Computed values

Calculations on NbAs (I41md) (at 5 GPa) with PET-OMAD-S (machine-learned potential) (remark: without LO-TO splitting) yield a highest phonon wavenumber at q = 0 (without LO–TO splitting) of 289 1/cm. Experimentally, NbAs (I41md) has a highest zone-centre phonon of 268 cm⁻¹ (at room temperature, by Raman spectroscopy, on a single crystal).
With PET-OMAD-S (machine-learned potential), we obtain for LuRu2Si2 (I4/mmm) a G$_H$ of 65.17 GPa, a Young's modulus E in the Hill approximation of 172.0 GPa, a second-order elastic constant C$_{11}$ of 253.6 GPa, a second-order elastic constant C$_{12}$ of 115.2 GPa, a second-order elastic constant C$_{13}$ of 114.4 GPa and a second-order elastic constant C$_{33}$ of 236.5 GPa.
Calculations on NaTlO$_2$ (R$\bar{3}$m) with DFT (LDA) yield a volume of 12.8 Å³ per atom.
Calculations on LiI (Cmcm) (fixed InI cell) with HSE06@PBE yield a computed direct gap E$_g$,dir of 3.759 eV. In experiments on unstrained LiI (rock salt, Fm-3m), the band gap is 6.1 eV (mostly low-temperature values).
With DFT (PBE), we obtain for ferroelectric LiNbO$_3$ a computed VBM–CBM gap of 3.61 eV. Experimentally, it has a band gap of 4.2 eV (trigonal, single crystal).
Calculations on AlBP2 (P-4m2) (+1% uniaxial strain along [100]) with DFT (PBEsol) yield an isotropic aggregate V$_P$ of 8.994 km s⁻¹, a transverse wave speed c$_T$ in a polycrystalline solid of 5.330 km s⁻¹ and a Debye temperature from elastic constants of 700.7 K.
Calculations on Ta$_3$TiC$_2$ (P3m1) with DFT (LDA) yield a computed VBM–CBM gap of 0.00 eV.
Calculations on LiBSiO$_4$ (I$\bar{4}$) with HSE06@PBE yield a computed direct gap E$_g$,dir of 8.992 eV.
Calculations on VWSi (F$\bar{4}$3m) with DFT (PBE) yield a N(E) within ~0.2 eV of E$_F$ of 0.738 states/eV per atom, an average band velocity magnitude at E$_F$ of 3.416 10⁵ m/s, a spin polarization around the Fermi energy of -13.12 % and a largest atomic spin magnetic moment of 1.373 μB.
Calculations on PtS (P42/mmc) (+3% uniaxial strain along [001]) with GFN1-xTB (tight binding) (remark: doubtful: it relaxed to a cell whose proportions differ from the given one's by over 8%) yield a strain energy of 4.303 meV/atom and a uniaxial normal stress (compression negative) of 2.314 GPa.
With DFT (PBE), we obtain for B2 MgAg (Pm$\bar{3}$m) (remark: without LO-TO splitting) a highest phonon wavenumber at q = 0 (without LO–TO splitting) of 195 1/cm.
Calculations on Li8TeS3 (Pm-3m) with DFT (PBEsol) yield a static dielectric constant ε$_0$ of 8.1.
Calculations on SnP$_3$ (R$\bar{3}$m) with RPBE yield a volume of 22.6 Å³ per atom. Experiment gives it a volume of 20.65 Å³/atom (diffraction).
With DFT (PBE), we obtain for cubic Laves phase HfZn$_2$ a N(E) within ~0.2 eV of E$_F$ of 1.121 states/eV per atom.
Calculations on alpha-Sn (Fd-3m) (-2% uniaxial strain along [111]) with PET-OMat-S (machine-learned potential) yield a lowest optical phonon frequency at Γ (imaginary shown as negative) of 179.3 1/cm.
With DFT (PBEsol), we obtain for zinc-blende InSb (F-43m) an a of 6.523 Å, a volumetric mass density of 5.661 g/cm³, a mean NN distance of 2.825 Å and a mean bond length at the Sb site for 4-fold coordination of 2.825 Å. Measurements on it find a = 6.479 Å (298 K) and a density of 5780 kg/m³ (zincblende, 298 K).
With DFT (PBEsol), we obtain for GaAlN$_2$ (P4/mmm) (biaxially strained by -1.2% in the (001) plane) an incompressibility of 263 GPa.
With DFT (r2SCAN), we obtain for CaCN$_2$ (R$\bar{3}$m) an electron band mass of 0.60 m_0.
With DFT (PBEsol), we obtain for Al2PN (R3m) a volumetric mass density of 2.743 g/cm³, a mean NN distance of 2.049 Å, an a of 3.452 Å, a unit cell dimension c of 34.84 Å and a ⟨d$_{NN}$⟩ (N site, 4-fold coordination) of 2.020 Å.
With PW91, we obtain for NaIn$_2$ (P6$_3$/mmc) a N(E) within ~0.2 eV of E$_F$ of 0.323 states/eV per atom.
Calculations on W$_2$Mo (I4/mmm) with PET-MAD-S 1.6 (machine-learned potential) yield a volume of 15.9 Å³ per atom.
Calculations on InAl2P2Sb (I-4m2) with PET-OMAD-S (machine-learned potential) yield a G$_H$ of 31.45 GPa, a Young's modulus E in the Hill approximation of 81.24 GPa, a second-order elastic constant C$_{11}$ of 113.6 GPa, a second-order elastic constant C$_{12}$ of 30.17 GPa, a second-order elastic constant C$_{13}$ of 51.23 GPa and a second-order elastic constant C$_{33}$ of 92.49 GPa.
Calculations on GaAl2P2Sb (I-4m2) (on the lattice of GaAl2P2As) with DFT (PBEsol) yield an electron band mass of 0.31 m_0.
With DFT (PBEsol), we obtain for Mo$_3$TiN$_4$ (Pm$\bar{3}$m) an incompressibility of 347 GPa.
Calculations on L10 TiGa (P4/mmm) with DFT (PBEsol) yield a ΔE$_f$ of -0.52 eV/atom.
Calculations on pyrite-type FeTe$_2$ with PET-OMAD-S (machine-learned potential) yield a G$_H$ of 78.04 GPa, a Young's modulus E in the Hill approximation of 189.1 GPa, a second-order elastic constant C$_{11}$ of 228.0 GPa, a second-order elastic constant C$_{12}$ of 49.80 GPa, a second-order elastic constant C$_{44}$ of 71.43 GPa and a Poisson's ratio (Voigt–Reuss–Hill average) of 0.211.
With DFT (PBE), we obtain for B2 ScRu (Pm-3m) a N(E) within ~0.2 eV of E$_F$ of 0.878 states/eV per atom and an average band velocity magnitude at E$_F$ of 5.412 10⁵ m/s.
Calculations on YTlTe$_2$ (R$\bar{3}$m) with DFT (PBEsol) yield a G$_H$ of 21.66 GPa, a Young's modulus E in the Hill approximation of 54.07 GPa, a second-order elastic constant C$_{11}$ of 62.17 GPa, a second-order elastic constant C$_{12}$ of 16.92 GPa and a second-order elastic constant C$_{13}$ of 26.12 GPa.
Calculations on wurtzite AlSb with PET-OMAD-S (machine-learned potential) yield a second-order elastic constant C$_{44}$ of 23.04 GPa, a Poisson's ratio (Voigt–Reuss–Hill average) of 0.281, a Vickers hardness (empirical model) of 4.047 GPa, an isotropic aggregate V$_P$ of 4.556 km s⁻¹, a transverse wave speed c$_T$ in a polycrystalline solid of 2.514 km s⁻¹ and a Debye temperature from elastic constants of 271.1 K. In experiments on AlSb (F-43m), the Poisson's ratio is 0.26 (polycrystal, 298 K), the longitudinal speed of sound is 4.85 km/s (298 K), the transverse speed of sound is 2.84 km/s and the Debye temperature is 292 K (referred to 0 K). In experiments on AlSb (zinc blende, F-43m), the microindentation hardness is 400 kgf/mm² (20 g load, PMT-3 microhardness tester).
Calculations on NaCl-type SnAs (under 3 GPa) with optB88-vdW yield a N(E) within ~0.2 eV of E$_F$ of 0.335 states/eV per atom and an average band velocity magnitude at E$_F$ of 14.22 10⁵ m/s.
Calculations on HfTaC2 (P4/mmm) with DFT (LDA) yield a lowest optical phonon frequency at Γ (imaginary shown as negative) of 165.9 1/cm.
With DFT (r2SCAN), we obtain for antifluorite Na$_2$S a volume of 23.1 Å³ per atom. When it is measured, the volume is 23.39 Å³/atom (diffraction).